DFT results

According to DFT-r2SCAN, MnCo4 in I4/mmm has a mean atomic volume of 11.5 Å³ per atom.
At the DFT-r2SCAN level, Al<sub>2</sub>PN in I-42d shows a modulus of rigidity of 78 GPa and a Young's modulus (Y) of 196 GPa.
According to DFT-r2SCAN, BaIrAl4Si2 in P4/mmm has a density of 5.35 g/cm³, an E<sub>compound</sub> − E<sub>competing</sub> phases of -26 meV/atom, a cohesive energy of the solid of 4.71 eV atom⁻¹ and a N(E<sub>F</sub>) of 0.27 per eV per atom.
According to DFT-r2SCAN, Na<sub>3</sub>P in Pmmn has a magnetic moment of 0.00 μ_B/atom.
At the r2SCAN+rVV10 level, a (712) slab of Zn<sub>7</sub>(CN<sub>2</sub>)<sub>6</sub>(OH)F in Imm2 shows a surface energy σ of 0.81 J/m2.
At the DFT-PBEsol level, NbN in R-3m shows a mean atomic volume of 10.5 Å³ per atom. As measured, NbN (Fm-3m) has a volume of 10.47 Å³/atom (diffraction).
According to r2SCAN+U, NiO in Fm-3m (temperature: 300, grain: 20) (remark: without scattering by spins) has a phonon thermal conductivity κ<sub>ph</sub> in the direction where it is highest, from the Boltzmann equation with r2SCAN+U at 300 K of 42.03 W m⁻¹ K⁻¹, an orientation-averaged κ<sub>ph</sub> at 300 K with all elements monoisotopic (Boltzmann transport, r2SCAN with a Hubbard U correction) of 43.71 W m⁻¹ K⁻¹, an a-axis lattice thermal conductivity κ<sub>lat</sub> at 300 K (r2SCAN+U, phonon BTE) of 42.03 W m⁻¹ K⁻¹, a b-axis κ<sub>L</sub> at 300 K from the phonon BTE with r2SCAN+U of 42.03 W m⁻¹ K⁻¹ and a κ<sub>ph</sub> ∥ c (300 K, BTE, r2SCAN with Hubbard U) of 42.03 W m⁻¹ K⁻¹. Experimentally, NiO (Fm-3m) has a thermal conductivity of 20 W/(m K) (ceramic, 300 K, 11.5% porosity) and a thermal conductivity of 0.4 W/(cm K) (273 K).
At the DFT-r2SCAN level, Be<sub>2</sub>TiO<sub>4</sub> in Cmce shows a density of 3.69 g/cm³, an E<sub>compound</sub> − E<sub>competing</sub> phases of 169 meV/atom and a cohesive energy of the solid of 6.34 eV atom⁻¹.